Simulation summary

Compound	Symmetry	Case	Method	Result	expt.
AlGa₂As₃	No. 44	-1% (001) biaxial strain	HSE06@PBE	theoretical smallest direct gap 1.776 eV	-
rock-salt SrTe	Fm-3m	-	PBEsol0	theoretical band gap 3.1 eV	smallest direct gap 3.6 eV (optical spectroscopy)
PtRu₅	No. 187	-	PBE+SOC	density of states within about 0.2 eV of the Fermi level 0.972 states/eV per atom	-
Nb2CS2	-	sheet, +2% uniaxial strain along a shortest lattice vector	DFT-PBE	work function 5.6 eV	-
Ga₅PbP₄	No. 160	-	GFN1-xTB (tight binding)	volume 25 Å³/atom	-
B2 TiCo	-	-	EAM (force field)	volume 14 Å³/atom	-
Ni₃V₃As₂	No. 5	-	DFT-PBE	formation energy -0.3 eV/atom	-
TiSnPb₂O₆	No. 225	-0.75% (001) biaxial strain	PET-MAD-S 1.6 (machine-learned potential)	energy relative to the unstrained cell 1.540 meV/atom; mean in-plane stress, positive in tension -2.557 GPa	-